Computed values

At the DFT (LDA) level, HfTiCN in P3m1 (periodic 3/3 multilayer) shows a theoretical band gap of 0.00 eV.

At the hybrid DFT (HSE06) level, a nanosheet of PtSSe (parallel bilayer, S-on-Se stacking) shows a theoretical band gap of 1.54 eV.

In experiments on Lu (P63/mmc), the band gap is 0 eV (a metal, no gap). According to DFT-PBE, hexagonal close-packed Lu has a theoretical band gap of 0.00 eV.

In experiments on LiTaO3 (R3c), the optical gap is 4.7 eV (near-stoichiometric ferroelectric LiTaO3, UV-visible-NIR absorption). At the PW91 level, ferroelectric LiTaO3 in R3c shows a theoretical band gap of 3.81 eV.

In the lab, GeO2 (P42/mnm) shows a band gap of 4.68 eV (rutile, 10 K, optical absorption). At the GW (G₀W₀@PBE) level, argutite (GeO2) shows a theoretical band gap of 3.50 eV.

According to hybrid DFT (HSE06), a nanosheet of Y2Te2Se (2L, θ = 180°, Te atop Y) has a theoretical band gap of 1.30 eV.

At the HSE06@PBE level, AlGaN2 in P-6m2 (periodic 3/3 multilayer) shows a theoretical band gap of 2.94 eV.

According to DFT-PBEsol, RbLaHfZrO6 in Amm2 (periodic 2/2 multilayer) has a theoretical band gap of 3.07 eV.

According to HSE06@PBE, a nanosheet of WS2 (bilayer, 180° twist, S on top of S) has a theoretical band gap of 2.20 eV.

According to DFT-PBEsol, WCrN2 in Pmma (remark: doubtful) has a theoretical band gap of 0.00 eV.

According to DFT (r2SCAN), a nanosheet of MoSe2 (bilayer, 0° twist, Se atop Se) has a theoretical band gap of 1.52 eV.

According to DFT-PBE, a nanosheet of ZrTe2 has a theoretical band gap of 0.00 eV.

According to DFT-PBE, Si4C2SnGe in Pm (periodic 3/3 multilayer) has a theoretical band gap of 0.15 eV.

As measured, GaAs (phase not stated) has a band gap of 1.42 eV (approximate, undoped). At the PBE+D3 level, GaAs in R-3m shows a theoretical band gap of 0.22 eV.

At the PBE+D3(BJ) level, a nanosheet of Pt2STe (2L, θ = 180°, S atop Te) shows a theoretical band gap of 0.00 eV.

According to PBE+D3, In2PBr in Pmn21 has a theoretical band gap of 0.88 eV.